DFT results

Calculations on B2 RuHf (+3% uniaxial strain along [111]) with LAK yield a cell volume per atom of 17.6 Å³ per atom. In the lab, unstrained RuHf (Pm-3m) shows a volume of 16.77 Å³/atom (diffraction). With DFT-PBEsol, we obtain for WAs (I41md) a cell volume per atom of 16.0 Å³ per atom. Calculations on monoclinic Li2RbTlTeSe (No. 6) (+3% biaxial strain in the (001) plane) with PET-OMat-S (machine-learned potential) yield a cell volume per atom of 30.5 Å³ per atom. Calculations on cubic Rh7Ti (No. 225) (+2% biaxial strain in the (110) plane) with DFT-HSE06 yield a cell volume per atom of 14.0 Å³ per atom. With DFT-r2SCAN, we obtain for Sr2Ni6Sn (C2/m) (-1% uniaxial strain along [100]) a cell volume per atom of 16.7 Å³ per atom. With DFT (LDA), we obtain for O1-nickel dioxide (+0.8% uniaxial strain along [1-100]) (remark: doubtful: it relaxed to a cell whose proportions differ from the given one's by over 8%) a cell volume per atom of 9.3 Å³ per atom. Calculations on tetragonal Ga2In (No. 139) (+1% biaxial strain in the (001) plane) with DFT-PBEsol (remark: doubtful: the k-mesh, or the interpolation on it, may be too coarse) yield a cell volume per atom of 20.8 Å³ per atom. Calculations on cubic NiV (No. 221) with r2SCAN+rVV10 yield a cell volume per atom of 12.3 Å³ per atom.